{"formula": "La2CuTiS6", "sg": "No. 225", "xc": "GGA-PBE", "density of states within about 0.2 eV of the Fermi level [states/eV per atom]": 0.291}
{"formula": "Au", "xc": "revPBE", "density of states within about 0.2 eV of the Fermi level [states/eV per atom]": 0.297, "mean Fermi velocity [10⁵ m/s]": 13.20, "shear modulus (Hill average) [GPa]": 17.46, "Young's modulus (Hill average) [GPa]": 50.06, "elastic constant C11 [GPa]": 138.9, "elastic constant C12 [GPa]": 118.2, "observed": "shear modulus = 28 GPa (hard), Young's modulus = 78 GPa (isotropic), C11 = 201.6 GPa (single crystal, 0 K), C12 = 157 GPa (fcc)"}
{"formula": "cubic SrVO3", "sg": "No. 221", "case": "-0.5% biaxial strain in the (111) plane", "xc": "PW91", "density of states within about 0.2 eV of the Fermi level [states/eV per atom]": 0.314, "largest spin moment on one atom [μB]": 0.000}
{"formula": "Co3Au3InSn", "sg": "No. 25", "xc": "LDA", "density of states within about 0.2 eV of the Fermi level [states/eV per atom]": 0.845, "spin polarisation near the Fermi level [%]": -52.53, "largest spin moment on one atom [μB]": 1.799}